First-principles data

[r²SCAN+SOC] Y2RuAgC (P4/mmm): density of electronic states g(E) within roughly 0.4 eV on either side of the Fermi level = 0.436 states/eV per atom
[PBEsol+DMFT] InCoSc3(10-10) surface (P6_3/mmc), 5.9-Å-thick slab: largest paramagnetic-state d-shell local moment at long times = 0.067 μ_B, largest instantaneous d-shell magnetic moment = 1.373 μ_B, effective mass enhancement = 1.015
[HSE06] TiCaF6 (R-3), vanadium-on-Ti substitution, 1-in-4 replacement (remark: doubtful): computed width of the largest electronic gap close to EF = 3.478 eV, net spin magnetisation per cell = 1 μ_B
[PBEsol] La2Ru2GeSi (P4mm): computed VBM–CBM gap = 0.00 eV
[HSEsol] Ti2Se3(0 1 0) surface (P2_1/m), 8.8-Å-thick slab: computed VBM–CBM gap = 0.00 eV
[r²SCAN+SOC] ZnAu2Y3(1 1 0) surface (P4/mmm), 7.5-Å-thick slab: E_vac − EF = 3.43 eV
[r2SCAN] Cu3Si(0001) surface (P6_3/mmc), 10.2-Å-thick slab: avg. NN distance rNN = 2.524 angstrom, film thickness (nucleus to nucleus) = 8.344 angstrom, smallest interatomic separation = 2.508 angstrom
[r2SCAN] NpO2 (Fm-3m), (110) surface, 9.4 Å film: ionization potential (IP) = 3.16 eV
[PBEsol] ordered Ga0.8Al0.2As0.2Sb0.8 (R3m): density of electronic states g(E) within roughly 0.4 eV on either side of the Fermi level = 0.053 states/eV per atom
[HSE06] rhombohedral BiFeO3 (R3c): computed width of the largest electronic gap close to EF = 3.514 eV, computed energy gap between occupied and unoccupied states = 3.514 eV, largest local magnetic moment (spin contribution) = 4.065 μ_B; vs expt.: ordered moment 3.7 μB (perovskite, for Fe, neutron diffraction)
[HSE06+D3] Sn2SSe3 (Pmn21): computed VBM–CBM gap = 1.38 eV
[HISS] alpha2-AlTi3: atomic volume = 16.3 Å³/atom; vs expt.: volume 16.72 Å³/atom (300 K, diffraction)
[HSE06] CuTi2O5 (C2/c), neutral O vacancy (2-fold site), 32-atom cell: net spin magnetisation per cell = 0.000 μ_B, largest local magnetic moment (spin contribution) = 0.764 μ_B
[PET-OMat-S (machine-learned potential)] CsReCl6 (R-3), (11-20) surface, 9.3 Å film: γ_surf = 0.03 J/m^2
[r2SCAN] CrCsI3 (Pbcn), Te_I defect (site 1 of 2), 1-in-24 replacement (remark: doubtful: it includes the strain energy of another functional's geometry): substitution energy = 0.98 eV
[r²SCAN+rVV10] AuPt2Fe(11-20) surface (R-3m), 5.5-Å-thick slab: total magnetic moment per atom = 1.00 μB/atom
[r2SCAN] MnMoV2(1 1 0) surface (Fm-3m), 8.3-Å-thick slab: E_vac − EF = 4.71 eV
[r²SCAN+D3(BJ)-ATM] PdV4(0 1 0) surface (Fmmm), 6.4-Å-thick slab: density of electronic states g(E) within roughly 0.2 eV on either side of the Fermi level = 1.042 states/eV per atom
[r²SCAN+SOC] ZnHgCd4Te6 (R3), neutral Te_Cd defect (site 1 of 2), pure-element reservoirs, 24-atom supercell (remark: doubtful: it includes the strain energy of another functional's geometry): formation energy = 2.39 eV
[HSE06] InGa3, (100) film, about 8 Å thick ({110} on the underlying tetragonal axes): computed VBM–CBM gap = 0.00 eV
[r2SCAN] ZnPd4Ba2As3 (P-4m2), Au_Pd defect (site 2 of 3), 1-in-16 replacement: lattice parameter a = 4.536 angstrom, lattice constant c = 10.23 angstrom, average distance from the impurity site to the 4 nearest atoms = 2.665 angstrom, relative change in volume per atom = 0.584 %
[HSE06] ordered Ba0.5Ca0.5F(10-10) surface (R-3m), 11.3-Å-thick slab: computed VBM–CBM gap = 0.00 eV
[PBEsol] K2HZnSbS4 (P-1), Sr substituting for K (9-fold site), 1 in 8: computed width of the largest electronic gap close to EF = 1.734 eV, computed energy gap between occupied and unoccupied states = 0.000 eV
[PBEsol] Mo2Ir3B5 (Imm2), neutral B vacancy (site 1 of 3), 50-atom cell: density of electronic states g(E) within roughly 0.4 eV on either side of the Fermi level = 0.373 states/eV per atom